{"formula": "Rb2Zn2OSeS", "sg": "Cm", "xc": "HSE06", "calculated band gap [eV]": 3.2}
{"formula": "bismuth oxyselenide", "sg": "No. 71", "xc": "PBEsol+D3(BJ)", "calculated band gap [eV]": 0.8}
{"formula": "In2La3Zn", "sg": "No. 123", "xc": "r²SCAN+D3(BJ)+SOC", "calculated band gap [eV]": 0.0}
{"formula": "P4Ti", "sg": "No. 12", "xc": "HISS", "calculated band gap [eV]": 0.0}
{"formula": "orthorhombic lead dibromide", "xc": "DD-r²SCANH", "calculated band gap [eV]": 4.5, "measured": "band gap 4.1 eV (8 K, two-photon excitation spectroscopy)"}
{"formula": "CdHgTe2", "sg": "No. 156", "xc": "rVV10", "calculated band gap [eV]": 0.0}
{"formula": "Al2AsSb", "sg": "I-42d", "case": "+2.4% biaxial strain in the (001) plane", "xc": "PBEsol", "calculated band gap [eV]": 0.9}
{"formula": "Ba3Cl2IP3Sr3", "sg": "No. 8", "case": "-3.6% (001) biaxial strain", "xc": "HSE06", "calculated band gap [eV]": 1.9}
{"formula": "CaTi2Pt2", "sg": "I4/mmm", "case": "on the lattice of CaZr2Pt2", "xc": "PBEsol+DMFT", "calculated band gap [eV]": 0.0}
{"formula": "VSe4", "sg": "P4/mcc", "xc": "SG4", "calculated band gap [eV]": 0.0}
{"formula": "In3Ga2P3As2", "sg": "Imm2", "case": "-1% biaxial strain in the (001) plane", "xc": "HSE06", "calculated band gap [eV]": 1.2}
{"formula": "Bi2PSbTl4", "sg": "No. 82", "xc": "r²SCAN+SOC", "calculated band gap [eV]": 0.0}
{"formula": "magnesium selenide", "sg": "No. 59", "xc": "r2SCAN", "calculated band gap [eV]": 3.3, "measured": "MgSe (zincblende, F-43m): band gap 4.0 eV"}
{"formula": "BeS2Se2Zn3", "sg": "No. 35", "xc": "HSE06", "calculated band gap [eV]": 3.3}
{"formula": "AlAsGa2InSb3", "sg": "No. 38", "xc": "PBEsol", "calculated band gap [eV]": 0.0}
{"formula": "GeIn2Ni3", "sg": "No. 191", "xc": "HSE06", "calculated band gap [eV]": 0.0}
{"formula": "GaInP2", "sg": "No. 65", "case": "under 6 GPa", "xc": "r²SCAN+D3(BJ)", "calculated band gap [eV]": 1.4, "measured": "GaInP2 (phase not stated) at ambient pressure: band gap 1.8 eV"}
{"formula": "vacancy-ordered double perovskite cesium hexachlorotellurate", "sg": "No. 225", "xc": "HSE06", "calculated band gap [eV]": 3.5, "measured": "optical gap 3.15 eV (powder, 300 K, UV-vis absorption)"}
{"formula": "Nb5Ta4", "sg": "No. 164", "case": "in the Ta4W5 lattice", "xc": "HSE06", "calculated band gap [eV]": 0.0}
{"formula": "CdMgS4Zn2", "sg": "No. 8", "xc": "HISS", "calculated band gap [eV]": 3.6}
{"formula": "BiHfIr", "sg": "No. 216", "case": "in the HfCoBi lattice", "xc": "evGW0@r²SCAN", "calculated band gap [eV]": 1.0}
{"formula": "AgMo", "sg": "No. 38", "xc": "r²SCAN-L", "calculated band gap [eV]": 0.0}
{"formula": "YAP (yttrium orthoaluminate)", "case": "-1.2% axial strain in the [100] direction", "xc": "HSE06", "calculated band gap [eV]": 7.3}
{"formula": "GaN2Sc", "sg": "No. 166", "case": "under 7.5 GPa", "xc": "LDA", "calculated band gap [eV]": 1.3}
{"formula": "Au2Cl2CsF4Rb", "sg": "No. 8", "xc": "WC", "calculated band gap [eV]": 0.7}
{"formula": "Ag2InNi", "sg": "No. 139", "xc": "HISS", "calculated band gap [eV]": 0.0}
{"formula": "KLaSe2", "sg": "No. 194", "xc": "HSE06", "calculated band gap [eV]": 3.0}
{"formula": "La3SbTe2", "sg": "No. 71", "xc": "HISS+SOC", "calculated band gap [eV]": 0.0}
{"formula": "InAlBP3", "sg": "Cm", "xc": "PBE0", "calculated band gap [eV]": 2.0}
{"formula": "strontium diphosphate", "sg": "No. 12", "xc": "HSE06", "calculated band gap [eV]": 6.7}
{"formula": "Ge3SiSn", "sg": "No. 12", "xc": "PBEsol", "calculated band gap [eV]": 0.0}
{"formula": "AlAs4Ga3", "sg": "No. 38", "xc": "HSE06", "calculated band gap [eV]": 1.6, "measured": "Ga0.75Al0.25As (alloy, F-43m): band gap 1.81 eV (film, 300 K, direct, reflectivity)"}